With DFT (PBE), we obtain for P substituting for Sn in SnSi3 (space group P3m1) (1 in 9) a lattice constant a of 4.030 Å, a lattice constant c of 6.654 Å, a mean distance from the doped site to its 4 nearest neighbours of 2.356 Å and a change in volume per atom of -2.247 %.

With PBE+D3(BJ), we obtain for trigonal NbSSe (space group No. 164) a lattice constant a of 3.365 Å and a lattice constant c of 12.17 Å.

Calculations on Sb substituting for Sn (next to 2 C) in Sn2Si2CGe3 (space group Pm) (25% Sb) with DFT (PBEsol) yield a lattice constant a of 5.492 Å, a lattice constant b of 4.017 Å, a lattice constant c of 7.753 Å, a mean distance from the doped site to its 2 nearest neighbours of 2.320 Å and a change in volume per atom of 0.649 %.

With DFT (PBEsol), we obtain for G-phase Ti$_{6}$Ni$_{16}$Ge$_{7}$ a lattice constant a of 11.26 Å. In the lab, Ti6Ni16Ge7 (Fm-3m) shows a = 11.47 Å (Mg6Cu16Si7 type).

With DFT (PBE), we obtain for IrCoCu2Al4 (space group No. 35) a lattice constant a of 5.072 Å, a lattice constant b of 8.034 Å and a lattice constant c of 5.153 Å.

With DFT (PBE), we obtain for the $\mathrm{Pb_{Li}}$ defect (next to 8 Li) in cubic Li$_{3}$Sb (space group No. 225) (8.33% Pb doping) a lattice constant a of 6.740 Å, a mean distance from the doped site to its 8 nearest neighbours of 2.936 Å and a change in volume per atom of 8.680 %.

With DFT (PBE), we obtain for cubic In$_{4}$Sb$_{3}$As (space group No. 215) a lattice constant a of 6.526 Å.

Calculations on hexagonal TaNbC$_{2}$ (space group No. 187) with DFT (PBEsol) yield a lattice constant a of 3.681 Å, a lattice constant c of 4.396 Å, a density of 9.587 g/cm³, a mean distance to the nearest neighbour of 2.125 Å and a shortest distance between two atoms of 2.125 Å.

With rev-vdW-DF2, we obtain for the $\mathrm{Sb_{Se}}$ defect in trigonal WMoSeTe$_{3}$ (space group No. 156) (1/4 substitution) a lattice constant a of 3.501 Å, a lattice constant c of 13.67 Å, a mean distance from the doped site to its 3 nearest neighbours of 2.739 Å and a change in volume per atom of 0.418 %.

Calculations on rhombohedral Al$_{2}$SbAs (space group No. 160) with DFT (r2SCAN) yield a lattice constant a of 4.193 Å, a lattice constant c of 41.18 Å, a density of 3.983 g/cm³, a mean distance to the nearest neighbour of 2.529 Å and a mean distance from Al to its 4 nearest neighbours of 2.572 Å.

Calculations on rhombohedral Hf$_{2}$IrAgSn$_{2}$ (space group No. 160) with DFT (LDA) yield a lattice constant a of 4.454 Å and a lattice constant c of 21.75 Å.

Calculations on Zn2SSe (space group R3m) with DFT (r2SCAN) yield a lattice constant a of 3.906 Å and a lattice constant c of 19.16 Å.

With DFT (PBEsol), we obtain for a film, in (010) orientation, of AuSe (approximately 8 Å thick) a lattice constant a of 6.450 Å, a lattice constant b of 7.823 Å, a mean distance to the nearest neighbour of 2.488 Å and a height between the outermost atoms of 5.410 Å.

Calculations on the $\mathrm{Fe_{In}}$ defect (site 5 of 5) in rhombohedral In$_{5}$As$_{4}$Sb (space group No. 160) (6.67% Fe doping) with DFT (PBE) yield a lattice constant a of 4.401 Å, a lattice constant c of 54.29 Å, a mean distance from the doped site to its 4 nearest neighbours of 2.456 Å and a change in volume per atom of -2.033 %.

Calculations on Au substituting for Ni in hexagonal MnNiGe (space group P63/mmc) (8.33% Au) with DFT (PBE) yield a lattice constant a of 4.110 Å, a lattice constant c of 5.322 Å, a mean distance from the doped site to its 11 nearest neighbours of 2.710 Å and a change in volume per atom of 2.774 %.

Calculations on cubic Laves phase Au$_{2}$Bi with DFT (PBE) yield a lattice constant a of 8.076 Å. As measured, it has a = 7.958 Å.

With PBE+D3(BJ), we obtain for 2H-WS2 (space group P63/mmc) (under +2.4% of biaxial strain in the (0001) plane) a lattice constant a of 3.229 Å and a lattice constant c of 12.04 Å. Measurements on unstrained WS2 (tungstenite, P63/mmc) find a = 3.18 Å.

Calculations on hexagonal GaNbC$_{2}$ (space group No. 186) with DFT (PBEsol) yield a lattice constant a of 3.454 Å and a lattice constant c of 10.28 Å.

Calculations on HfZrC2 (space group Pmmn) with DFT (PBEsol) yield a lattice constant a of 3.280 Å, a lattice constant b of 4.638 Å and a lattice constant c of 6.560 Å.

With DFT (PBE), we obtain for trigonal HfTaCr$_{4}$N$_{6}$ (space group No. 156) (remark: not the ground state) a lattice constant a of 2.941 Å and a lattice constant c of 15.61 Å.

Calculations on NbWSSe3 (space group P3m1) with r²SCAN+rVV10 yield a lattice constant a of 3.349 Å and a lattice constant c of 25.68 Å.

Calculations on epsilon-Cu$_{3}$Sn (space group No. 59) with DFT (PBEsol) yield a lattice constant a of 4.271 Å, a lattice constant b of 5.441 Å, a lattice constant c of 4.770 Å, a density of 9.269 g/cm³, a mean distance to the nearest neighbour of 2.598 Å and a shortest distance between two atoms of 2.566 Å. In experiments on it, a = 4.32, b = 5.49, c = 4.74 Å (diffraction, on the paper's own axes) and the density is 8.9 g/cm³ (orthorhombic Cu3Ti type).

With DFT (PBEsol), we obtain for W substituting for Mo in Mo (space group Im-3m) (12.5% W) a lattice constant a of 3.134 Å, a mean distance from the doped site to its 8 nearest neighbours of 2.714 Å and a change in volume per atom of 0.293 %.

With DFT (PBEsol), we obtain for the $\mathrm{Zn_{Pd}}$ defect in CsCl-type MnPd (1/16 substitution) a lattice constant a of 3.051 Å, a mean distance from the doped site to its 8 nearest neighbours of 2.632 Å and a change in volume per atom of 0.000 %.

Calculations on Sb substituting for Te (site 5 of 5) in CdHg6Se2Te5 (space group R3m) (6.67% Sb) with DFT (PBE) yield a lattice constant a of 4.620 Å, a lattice constant c of 79.38 Å, a mean distance from the doped site to its 4 nearest neighbours of 2.766 Å and a change in volume per atom of -0.330 %.

With DFT (PBEsol), we obtain for monoclinic Ga$_{6}$PAs$_{3}$Sb$_{2}$ (space group No. 8) a lattice constant a of 5.556 Å, a lattice constant b of 5.326 Å, a lattice constant c of 16.43 Å and a β of the conventional cell of 90.13 °.

Calculations on C54 TiGe$_{2}$ with DFT (LDA) yield a lattice constant a of 4.949 Å, a lattice constant b of 8.452 Å and a lattice constant c of 8.651 Å. When it is measured, a = 8.618, b = 5.037, c = 8.796 Å (powder XRD, on the paper's own axes).

With DFT (PBEsol), we obtain for orthorhombic Na$_{2}$Mg$_{2}$SbAs (space group No. 51) a lattice constant a of 6.373 Å, a lattice constant b of 6.349 Å and a lattice constant c of 7.375 Å.

With DFT (PBEsol), we obtain for rhombohedral MgB$_{2}$TiO$_{6}$ (space group No. 148) a lattice constant a of 4.658 Å and a lattice constant c of 14.55 Å.

With DFT (PBEsol), we obtain for trigonal SnSi$_{2}$ (space group No. 156) a lattice constant a of 4.106 Å and a lattice constant c of 10.08 Å.

With PBE+D3(BJ), we obtain for NbMo2SnS8 (space group P-6m2) a lattice constant a of 3.296 Å and a lattice constant c of 23.82 Å.

Calculations on orthorhombic VTaO$_{4}$ (space group No. 65) with DFT (PBE) yield a lattice constant a of 6.626 Å, a lattice constant b of 6.751 Å, a lattice constant c of 3.040 Å, a density of 7.226 g/cm³, a mean distance to the nearest neighbour of 2.003 Å and a shortest distance between two atoms of 1.996 Å.